Computed values

Calculations on a neutral H vacancy in H2CdO2 in P-3m1 (30-atom cell) with DFT-HSE06 (remark: doubtful) yield a calculated largest eigenvalue gap in the neighborhood of the Fermi level of 2.162 eV. Experiment gives H2CdO2 (P-3m1) a band gap of 4.45 eV (nanostructure, 40 nm, optical absorption).
With LDA+U, we obtain for a (111)-oriented cuprite cuprous oxide surface (thickness t = 4.9 Å) (remark: doubtful: it includes the strain energy of another functional's geometry) an E_surf of 1.2 J/m2.
Calculations on an isolated sheet of monoclinic NbWS2Se2 in #8 (1 ML) with PBE+D3(BJ) yield an average nearest-neighbor distance of 2.463 Å, a thickness between the outermost atoms of 3.282 Å, a length of lattice vector a of 3.303 Å and a length of lattice vector b of 5.730 Å.
With DFT-HSE06, we obtain for an isolated sheet of boron nitride an ionization potential of 6.6 eV.
With DFT-PBE, we obtain for monoclinic HfTiSi2 in #11 (remark: doubtful: it includes the strain energy of another functional's geometry) a heat of formation of -0.8 eV atom⁻¹.
Calculations on a (010)-oriented orthorhombic WMo surface in #65 (thickness t = 11.1 Å) with LDA (VWN) (remark: doubtful: it includes the strain energy of another functional's geometry) yield an E_surf of 3.4 J/m2.
Calculations on the (11-20) surface of LaLuO3 in P3m1 (7.5 Å film) with PBE+D3(BJ) yield a CBM depth below vacuum of 1.4 eV.
With HSE06@PBE, we obtain for a (110)-oriented zinc-blende gallium nitride surface in #216 (thickness t = 20.7 Å) an ionization potential of 6.6 eV. Experimentally, GaN (P63mc) has an ionisation energy of 7.5 eV (p-type; sum of electron affinity and band gap).
With DFT-PBE, we obtain for a (10-10)-oriented rhombohedral TiCrC2 surface in #166 (thickness t = 3.4 Å) (remark: doubtful) an E_surf of 2.6 J/m2.
With DFT-HSE06, we obtain for a (100)-oriented tetragonal Al5P4As surface in #82 (thickness t = 17.6 Å) a calculated minimum direct band gap of 1.663 eV.
With DFT-PBE, we obtain for the (100) surface of orthorhombic ZnGeN2 in Pna21 (13.6 Å film) a calculated minimum direct band gap of 1.209 eV. Measurements on bulk ZnGeN2 (Pna21) find a band gap of 3.2 eV (powder, diffuse reflectance at room temperature).
Calculations on a (110)-oriented fluorite-type purple plague surface (thickness t = 4.3 Å) with SevenNet-l3i5 (machine-learned potential) yield an E_surf of 1.1 J/m2.